DFT results

| formula | space group | expt. | theory | cell volume per atom [Å³ per atom] |
|---|---|---|---|---|
| YbOBr | P4/nmm | volume 19.84 Å³/atom (diffraction) | SevenNet-l3i5+D3(BJ) (machine-learned potential) | 19 |